Computed values

LiNb3O8 [P21/c] by revPBE => formation energy per atom -2.48 eV per atom
WOCl4 [I4], on the r2SCAN+rVV10 structure by RPA => atomisation energy per atom 3.82 eV per atom
hexagonal HfB₂ by optB88-vdW => formation energy per atom -0.99 eV per atom [lab value: formation enthalpy = -336.6 kJ/mol (hexagonal, 298 K)]
diaspore (AlO(OH)) [No. 62] by r2SCAN meta-GGA => rigidity modulus μ of the isotropic aggregate 124 GPa, E_iso 294 GPa, polycrystalline Poisson's ratio ν 0.187, elastic stiffness constant C11 346 GPa, elastic stiffness constant C12 93.3 GPa, elastic stiffness constant C13 71.6 GPa [lab value: shear modulus = 117.2 GPa (by Brillouin spectroscopy, on a single crystal)]
Pb₄V₂O₄(Se₂O₅)(SeO₃)₄ [No. 43] by SCAN => cell volume per atom 15.1 Å^3/atom [lab value: volume = 15.07 Å³/atom (296 K, diffraction)]
MnP-type CoP by optB86b-vdW => rigidity modulus μ of the isotropic aggregate 113 GPa, E_iso 285 GPa, polycrystalline Poisson's ratio ν 0.264, elastic stiffness constant C11 358 GPa, elastic stiffness constant C12 141 GPa, elastic stiffness constant C13 123 GPa
SrMn2As2 [P-3m1] by HSEsol => formation energy per atom -0.96 eV per atom
inverse spinel MgFe₂O₄ [No. 74] by r²SCAN0 (remark: without LO-TO splitting) => ω_max(Γ) 747 1/cm
α-CuInSe₂ by revPBE+D3 => length of lattice vector a 5.764 Å, unit-cell edge length c 11.597 Å [lab value: a = 5.782, c = 11.62 Å (tetragonal)]
cubic perovskite KCoF₃ by r²SCANh => site-resolved spin magnetic moment of Co 2.62 μ_B [lab value: ordered moment = 3.3 μB (perovskite, for Co)]
B2 CsI by r²SCAN+rVV10 => cell volume per atom 46.7 Å^3/atom [lab value: volume = 47.62 Å³/atom (diffraction)]
chromium phosphide CrP₄ [No. 15] by BEEF-vdW (remark: in its own antiferromagnetic order) => magnetic moment per atom 0.00 Bohr magnetons per atom
monoclinic Li₂ZrO₃ by HSE06 hybrid DFT => calculated energy band gap 5.59 eV [lab value: smallest direct gap = 5.5 eV (powder, UV-vis diffuse reflectance)]
Ba2ZrS4 [I4/mmm] by DFT-LDA => calculated energy band gap 0.39 eV
RbClO₃ [No. 160] by revPBE+D3 => formation energy per atom -0.77 eV per atom [lab value: formation enthalpy = -392.5 kJ/mol (298 K)]
erbium silicide ErSi [No. 63] by r²SCANh => length of lattice vector a 4.218 Å, cell length b 10.404 Å, unit-cell edge length c 3.779 Å [lab value: a = 4.19, b = 10.35, c = 3.78 Å (diffraction, on the paper's own axes)]